Computed values

Ba₂TaSnO₆ [R-3m] (2:2 superlattice) was studied in MACE-MPA-0 (machine-learned potential), where its average volume per atom equals 15.4 Å³ per atom. Within DFT (PBE), ZnMnSeS [P3m1] (2 + 2 superlattice) is found to have an average volume per atom of 23.0 Å³ per atom. MoNiCuIr [Pmmm] was studied in DFT (PBEsol), where its average volume per atom equals 12.8 Å³ per atom. Within DFT (PBE), CeYCu₄Si₂Ge₂ [P4mm] (1:1 superlattice) is found to have an average volume per atom of 16.7 Å³ per atom. ZnPbHg₂S₂Te₂ [P3m1] (3:3 superlattice) was studied in DFT (PBE), where its average volume per atom equals 31.7 Å³ per atom. ordered Al₀.₅Ga₀.₅P [P-4m2] (1:1 superlattice) was studied in PET-MAD-S 1.6 (machine-learned potential), where its average volume per atom equals 20.4 Å³ per atom. Within DFT (PBEsol), AlB₂P₂As [I-4m2] is found to have an average volume per atom of 15.0 Å³ per atom. Within r2SCAN+D3(BJ), ordered In₀.₇₅Ga₀.₂₅Se₀.₅S₀.₅ [P3m1] is found to have an average volume per atom of 26.7 Å³ per atom. Experiment gives BaF2 (Fm-3m) a volume of 19.86 Å³/atom (diffraction). cubic BaF₂ was studied in DFT (PBE), where its average volume per atom equals 20.5 Å³ per atom. When ZrO2 (P21/c) is measured, the volume is 11.73 Å³/atom (298 K, diffraction). Within PET-OMat-S (machine-learned potential), anatase-type ZrO₂ is found to have an average volume per atom of 14.6 Å³ per atom. In2GaAlAs2P2 [Pmm2] (2 + 2 superlattice) was studied in SevenNet-0 (machine-learned potential), where its average volume per atom equals 24.9 Å³ per atom. LiCuClBr [Pm] (1:1 superlattice) was studied in DFT-LDA, where its average volume per atom equals 20.3 Å³ per atom. InGa₂N₂Sb [Imm2] was studied in MACE-MPA-0 (machine-learned potential), where its average volume per atom equals 17.4 Å³ per atom. CsRbCu2S4 [Amm2] (1 + 1 superlattice) was studied in PET-OMAD-S (machine-learned potential), where its average volume per atom equals 32.4 Å³ per atom. Within PET-OMAD-S (machine-learned potential), ordered Hf₀.₅Ti₀.₅Si₀.₅Ge₀.₅ [Pm] is found to have an average volume per atom of 16.2 Å³ per atom. Experiment gives FeTe (P63/mmc) a volume of 17.67 Å³/atom (diffraction). hexagonal FeTe [P6₃/mmc] was studied in SevenNet-l3i5 (machine-learned potential), where its average volume per atom equals 18.5 Å³ per atom.